Task: estimate the HSE result for tetragonal VTi₃C₄ [I4/mmm, No. 139].
Answer: E_form -0.91 eV/atom

Task: estimate the GGA-PBEsol result for trigonal SrAg₂Se₂ [P3̄m1, No. 164].
Answer: elastic stiffness constant C13 39.30 GPa, elastic stiffness constant C33 85.83 GPa, elastic stiffness constant C44 10.29 GPa, ν (Hill average) 0.363, isotropic aggregate VP 3.513 km/s and transverse sound velocity vt of the polycrystalline aggregate 1.630 km/s

Task: estimate the optB88-vdW result for trigonal W₂CrS₄Se₂ [P3m1, No. 156].
Answer: electron band mass 1.51 mₑ

Q: What does r2SCAN+D3(BJ)+SOC give for cubic SrAg [Pm3̄m, No. 221] (with the lattice vectors of SrMg)?
A: The N(E) within ~0.2 eV of EF is 0.901 states/eV per atom and the Fermi velocity averaged over the Fermi surface is 5.572 10⁵ m/s.

Task: estimate the r²SCAN result for orthorhombic CaCd₂PdPt [Cmcm, No. 63] (with the lattice vectors of CaMg₂PdPt).
Answer: average nearest-neighbor distance ⟨dNN⟩ 2.712 angstrom and average nearest-neighbor distance at the 8-coordinate Cd site 2.822 angstrom

Task: estimate the GGA-PBEsol result for Au5Al3 [Cmmm].
Answer: softest optical mode frequency at q = 0 (negative if unstable) -38.94 cm-1

Q: What does PET-OMat-S (machine-learned potential) give for orthorhombic ordered Mg₀.₇₅Cd₀.₂₅O [Pmm2, No. 25] (remark: without LO-TO splitting)?
A: The highest phonon wavenumber at q = 0 (without LO–TO splitting) is 582 cm-1.

Task: estimate the CHGNet 0.3.0 (machine-learned potential) result for A15 Mo₃Sn [Pm3̄n, No. 223] ((001) biaxial strain, ε = -1%).
Answer: softest optical mode frequency at q = 0 (negative if unstable) 74.80 cm-1

Q: What does r²SCAN give for tetragonal GaN [P4₂/mnm, No. 136]?
A: The mean atomic volume is 12.0 Å3/atom.
As measured, GaN (P63mc) has a volume of 11.52 Å³/atom (diffraction).

Task: estimate the GGA-PBEsol result for In5P2As3 [Cm] (at 6 GPa).
Answer: softest optical mode frequency at q = 0 (negative if unstable) 38.80 cm-1

Q: What does GGA-PBEsol give for tetragonal ZrVGe [P4/nmm, No. 129]?
A: The bulk elastic modulus is 161 GPa.

Task: estimate the BEEF-vdW result for trigonal NbWTiC₃ [P3m1, No. 156].
Answer: mean atomic volume 13.5 Å3/atom